DFT results

compound & symmetry & system & method & remark & result & measured \\
\hline
ZrTiTe$_4$ & - & nanosheet, in-plane ε$_{xx}$ = ε$_{yy}$ = -1.2% & HSE & - & calculated E$_{gap}$ 0.0 eV & - \\
cadmium oxide (CdO) & P6$_3$mc & - & GGA-PBE & - & V/N 17 Å³ per atom & CdO (Fm-3m): volume = 12.94 Å³/atom (diffraction) \\
W$_2$SiGe$_3$ & Amm2 & - & GGA-PBE & - & V/N 15 Å³ per atom & - \\
α-zirconium & - & - & GGA-PBEsol & - & K$_0$ 99 GPa & bulk modulus = 93.55 GPa (alpha (hcp), hydrostatic synchrotron XRD in diamond anvil cell) \\
NaP$_2$BiSe$_6$ & P2$_1$ & (001) biaxial strain, ε = -1% & revPBE+D3(BJ) & - & orientationally averaged effective hole mass (harmonic average) 1.415 m₀ & - \\
Pt4GeSi3 & R3m & - & PET-OMat-S (machine-learned potential) & - & E$_{form}$ -0.5 eV atom⁻¹ & - \\
Pb$_2$SSe & Pmm2 & +1% uniaxial strain parallel to [010] & WC & doubtful & energy difference ΔE with respect to the unstrained lattice 1.190 meV atom⁻¹; uniaxial stress σ (positive in tension) 1.348 GPa & - \\
RhSi & P21/c & -2.25% biaxial strain in the (001) plane & GGA-PBE & - & a-axis length 4.504 Å; b 4.493 Å; unit cell dimension c 5.708 Å; density ρ 8.213 g cm⁻³; mean distance to the closest neighbouring atom 2.402 Å; shortest Rh nearest-neighbour distance 2.402 Å & RhSi (P21/c): a = 4.588, b = 4.568, c = 5.535 Å (on the paper's own axes); unstrained RhSi (cubic, P213): density = 8.513 g/cm³ \\
Sn$_3$SiC$_4$ & P-43m & (001) biaxial strain, ε = +0.5% & RPBE & - & orientationally averaged effective hole mass (harmonic average) 0.500 m₀; energy difference ΔE with respect to the unstrained lattice 0.601 meV atom⁻¹; mean in-plane stress σ$_∥$ (positive = tensile) 1.264 GPa & - \\
Ge2BiGaTe5 & R3m & - & DFT-LDA & - & E$_{form}$ -0.1 eV atom⁻¹ & - \\
rutile GeO2 & P42/mnm & - & r²SCAN & - & K$_0$ 252 GPa & bulk modulus = 257.6 GPa (rutile, ultrasonics) \\
Sr2ZrPbO6 & P4/mmm & - & MACE-MPA-0 (machine-learned potential) & - & E$_{form}$ -2.6 eV atom⁻¹ & - \\